Q: What does HSE06+D3 give for triclinic SeS [P1] (under biaxial strain of +3% in the (010) plane)?
A: The average volume per atom is 29.7 Å^3/atom.

Task: estimate the DFT (PBEsol) result for orthorhombic LuAu4In [Cmmm].
Answer: B0 128 GPa

Task: estimate the CAM-B3LYP result for SrCaAu2P2 [Imm2].
Answer: average volume per atom 22.3 Å^3/atom

Task: estimate the DFT (r2SCAN) result for cubic VFeCoGa [F-43m] (remark: doubtful).
Answer: average volume per atom 11.6 Å^3/atom

Task: estimate the PET-OMat-S (machine-learned potential) result for thortveitite (Sc2Si2O7) (under biaxial strain of -1.5% in the (100) plane).
Answer: average volume per atom 11.6 Å^3/atom
Measurements on unstrained Sc2Si2O7 (C2/m) find a volume of 11.47 Å³/atom (diffraction).

Task: estimate the AM05 result for tetragonal ordered Sn0.125Ge0.25Si0.625 [I-42m].
Answer: average volume per atom 22.4 Å^3/atom

Task: estimate the DFT (r2SCAN) result for Na2BaSrP2 [P-4m2].
Answer: average volume per atom 30.9 Å^3/atom

Task: estimate the HSE12s result for trigonal CaAg2Se2 [P-3m1] (lattice fixed to that of SrAg2Se2).
Answer: calculated Eg 1.50 eV